Computed values

## Ti3Ni3Ge2Si [P-62m, No. 189], (10-10)-oriented surface, thickness t = 16.0 Å
r2SCAN meta-GGA results
nearest-neighbor distance averaged over all atoms: 2.430 Å
slab thickness between the outermost nuclei: 14.79 Å
shortest interatomic distance d_min: 2.328 Å

## IrSF, atomically thin sheet
HSE06 hybrid DFT results
calculated max. energy gap near EF: 3.045 eV
calculated occupied-unoccupied gap: 3.045 eV

## barium palladium silver antimonide Ba2PdAg3Sb4 [P-4m2, No. 115], neutral Ba monovacancy, 30 atoms/cell
DFT (PBEsol) results
electronic DOS in a window of about ±0.4 eV centered on the Fermi energy: 0.432 states/eV per atom

## cobalt aluminum fluoride CoAlF6 [R-3, No. 148]
HSE06 hybrid DFT results
maximum site-projected spin moment: 3.348 μ_B

## Y6GeP2Se3 [P-1, No. 2], neutral native Se interstitial, 36 atoms per supercell, pure elements as reference
HSE06 hybrid DFT results
remark: doubtful: it includes the strain energy of another functional's geometry
defect formation enthalpy ΔHf: 2.30 eV

## In4N3As [P3m1, No. 156], neutral In monovacancy (site 3 of 4), 32 atoms per supercell, pure elements as reference
DFT (PBEsol) results
remark: doubtful
defect formation enthalpy ΔHf: -0.21 eV

## ruthenium thallium fluoride RuTlF6 [R-3m, No. 166], (11-20)-oriented surface, thickness t = 15.5 Å
HSE06 hybrid DFT results
maximum site-projected spin moment: 1.887 μ_B

## GeSe [Imm2, No. 44], (100)-oriented surface, thickness t = 11.3 Å
HSE06 hybrid DFT results
electron affinity χ: 4.07 eV
experiment: GeSe (Pnma): electron affinity = 4.27 eV (ionisation energy less the band gap)